Calculated properties

| compound | symmetry | case | measured | method | remark | result |
|---|---|---|---|---|---|---|
| UPdAs2 | P4/nmm | - | ordered moment 1.69 μB (for U, at 8.7 K, by neutron diffraction) | PBEsol+SOC | - | electronic density of states near the Fermi level (within about 0.4 eV) 1.273 states/eV per atom; highest spin moment of any atom 1.065 μB; largest single-atom μ_orb (magnitude) 1.742 μB |
| Zr2PtNiSi4 | Cmc21 | +2.25% biaxial strain in the (001) plane, other dimensions held | - | PBEsol | - | electronic density of states near the Fermi level (within about 0.4 eV) 0.507 states/eV per atom; strain energy per atom 15.96 meV per atom; average in-plane stress (tensile positive) 6.931 GPa |
| TaW2SnS8 | P3m1, No. 156 | - | - | r2SCAN+rVV10 | - | electronic density of states near the Fermi level (within about 0.4 eV) 0.204 states/eV per atom |
| MgNi2Te3 | P6322 | - | - | HISS | - | electronic density of states near the Fermi level (within about 0.4 eV) 0.387 states/eV per atom |
| Ag2GaSbSe4 | Cmme | on the lattice of Ag2InSbSe4 | - | r2SCAN | - | electronic density of states near the Fermi level (within about 0.4 eV) 0.236 states/eV per atom |
| Si8Ge3C3Sn2 | Pm | - | - | WC | - | electronic density of states near the Fermi level (within about 0.4 eV) 0.133 states/eV per atom |
| VNiSi | Pnma, No. 62 | +2.25% shear strain between [001] and [100] | - | PBEsol | - | electronic density of states near the Fermi level (within about 0.4 eV) 0.797 states/eV per atom; strain energy per atom 1.910 meV per atom; shear stress σs 2.296 GPa |
| Y4SiPTe2 | Imma, No. 74 | - | - | LDA | - | electronic density of states near the Fermi level (within about 0.4 eV) 0.259 states/eV per atom |
| CaPdAgSn2 | F222, No. 22 | I-4m2 order | - | MS-PBEl | - | electronic density of states near the Fermi level (within about 0.4 eV) 0.442 states/eV per atom |
| Fe7Pt9 | I4/mmm, No. 139 | - | - | r2SCAN | not the ground state | electronic density of states near the Fermi level (within about 0.4 eV) 0.926 states/eV per atom; spin polarization near EF -14.05 %; highest spin moment of any atom 3.407 μB |
| Ti6Nb3FeRu2 | Cmmm, No. 65 | -1.5% uniaxial strain along [100] | - | PBEsol | - | electronic density of states near the Fermi level (within about 0.4 eV) 0.857 states/eV per atom; strain energy per atom 1.344 meV per atom; stress along the uniaxial loading direction (positive for tension) -1.800 GPa |
| TaVAl6 | Cmmm, No. 65 | -1% biaxial strain in the (010) plane | - | r2SCAN | - | electronic density of states near the Fermi level (within about 0.4 eV) 0.194 states/eV per atom; strain energy per atom 3.483 meV per atom; average in-plane stress (tensile positive) -3.725 GPa |